First-principles data

Task: estimate the PBEsol result for tetragonal LaRh₂Zn₄ in I4/mmm, tetragonal.
Answer: lowest ω_opt(Γ) (< 0 if imaginary) 71.86 cm⁻¹, phonon-limited basal-plane resistivity at 300 K 25.13 μΩ·cm, phonon contribution to the c-axis resistivity at 300 K 47.21 μΩ·cm, electron-phonon coupling constant λ 0.443 and 300 K electron mean free path 5.393 nm

Task: estimate the PET-OMat-S (machine-learned potential) result for trigonal ScPd₂InGa₂ in P3̄m1, trigonal.
Answer: lowest ω_opt(Γ) (< 0 if imaginary) 57.32 cm⁻¹

Task: estimate the PET-MAD-S 1.6 (machine-learned potential) result for rhombohedral BaAu₃Si in R3m, rhombohedral.
Answer: lowest ω_opt(Γ) (< 0 if imaginary) 25.48 cm⁻¹

Task: estimate the PBEsol result for LiBr in P42/mnm.
Answer: lowest ω_opt(Γ) (< 0 if imaginary) 16.19 cm⁻¹, ⟨ε∞⟩ 2.746, long-wavelength index of refraction (isotropic average) 1.657 and birefringence (ne − no) -0.003
When LiBr (Fm-3m) is measured, the electronic permittivity is 3.19 (square of refractive index, labelled sodium D line) and the refractive index is 1.784 (at 589.3 nm).